{"compound": "MgAg2VF7", "space_group": "Imma", "method": "PBE+U", "V/N [A^3/atom]": 13.9}
{"compound": "Zr3GeO8", "space_group": "Immm", "system": "+2% uniaxial strain along [010]", "method": "rigid-ion Morse (force field)", "V/N [A^3/atom]": 12.1, "measured": "unstrained Zr3GeO8 (I-42m): volume 10.91 Å³/atom (diffraction)"}
{"compound": "AlGaIn4Sb6", "space_group": "Pm", "method": "PET-OMat-S (machine-learned potential)", "V/N [A^3/atom]": 34.3}
{"compound": "Nb4TaN5", "space_group": "P-6m2", "system": "+2.4% biaxial strain in the (11-20) plane", "method": "MACE-MPA-0 (machine-learned potential)", "V/N [A^3/atom]": 11.2}
{"compound": "FeMgO2", "space_group": "R-3m", "system": "-0.8% biaxial strain in the (0001) plane", "method": "PET-OMat-S (machine-learned potential)", "V/N [A^3/atom]": 10.0}
{"compound": "NbWCN", "space_group": "Fdd2", "method": "DFT (LDA)", "V/N [A^3/atom]": 10.3}
{"compound": "Nb5N6", "space_group": "P6_3/mcm", "method": "DFT (LDA)", "V/N [A^3/atom]": 10.7, "measured": "volume 11.02 Å³/atom (diffraction)"}
{"compound": "CuPt-ordered Ga2PAs", "space_group": "R3m", "method": "DFT (LDA)", "V/N [A^3/atom]": 20.9}
{"compound": "Mn6Ga2CN", "space_group": "P4/mmm", "system": "-2.25% uniaxial strain along [001]", "method": "PET-OMat-S (machine-learned potential)", "V/N [A^3/atom]": 10.8}
{"compound": "RuCu2Al6", "space_group": "P-3m1", "method": "PET-OMat-S (machine-learned potential)", "V/N [A^3/atom]": 16.4}
{"compound": "LaZn5", "space_group": "P6/mmm", "method": "DFT-PBEsol", "V/N [A^3/atom]": 17.4, "measured": "volume 18.36 Å³/atom (296 K, diffraction)"}
{"compound": "MgGePBi", "space_group": "R3m", "system": "at 8 GPa", "method": "DFT-PBE", "V/N [A^3/atom]": 22.8}